alpha-N₄Si₃ in No. 159 was studied in r2SCAN0, where its theoretical band gap equals 7.26 eV. Experiment gives it an optical gap of 5.6 eV (powder, diffuse reflectance edge).
V2AlO4 in I41/amd (-0.5% biaxial strain in the (001) plane) was studied in PBE, where its theoretical band gap equals 0.00 eV.
K2As2SnS6 in P-3 was studied in PBE, where its theoretical band gap equals 1.01 eV. Experiment gives it a band gap of 1.89 eV (powder, diffuse reflectance).
Within PBEsol, BrClK₂ in No. 166 is found to have a theoretical band gap of 4.50 eV.
Si₁₁Sn in No. 8 (-1.5% uniaxial strain along [001]) was studied in PBE, where its theoretical band gap equals 0.35 eV.
Al₂Ga₂PSb₃ in No. 6 (+0.75% biaxial strain in the (001) plane) was studied in PBE+D3, where its theoretical band gap equals 0.00 eV.
Within PBE, Ag₆AlSb in No. 25 is found to have a theoretical band gap of 0.00 eV.
Within WC, CuGaS₂ in No. 156 is found to have a theoretical band gap of 0.00 eV. As measured, CuGaS2 (I-42d) has a band gap of 2.4 eV.
CoPd₂PtSi₄ in No. 6 was studied in LAK, where its theoretical band gap equals 0.00 eV.
Within AM05, HfSi₈Ti₂Zr in No. 38 (+2% biaxial strain in the (001) plane, other dimensions held) is found to have a theoretical band gap of 0.00 eV.
Within HSE06@PBE, chalcopyrite CdGeP2 in I-42d (+0.75% uniaxial strain along [100]) is found to have a theoretical band gap of 1.53 eV. As measured, unstrained CdGeP2 (I-42d) has a band gap of 1.8 eV.
Within PBEsol, HfSi₄Zr in No. 12 (on the lattice of ZrTiSi4) is found to have a theoretical band gap of 0.00 eV.
α-CdSO4 in Pmn21 (+3% biaxial strain in the (100) plane, other dimensions held) was studied in PBE, where its theoretical band gap equals 2.84 eV.
Within HSE06@PBE, a two-dimensional crystal of GeS is found to have a theoretical band gap of 2.41 eV.
MoTe₄W in No. 187 was studied in GLLB-SC, where its theoretical band gap equals 1.09 eV.
Al₆GaInN₈ in No. 12 was studied in HSE06@PBE, where its theoretical band gap equals 3.72 eV.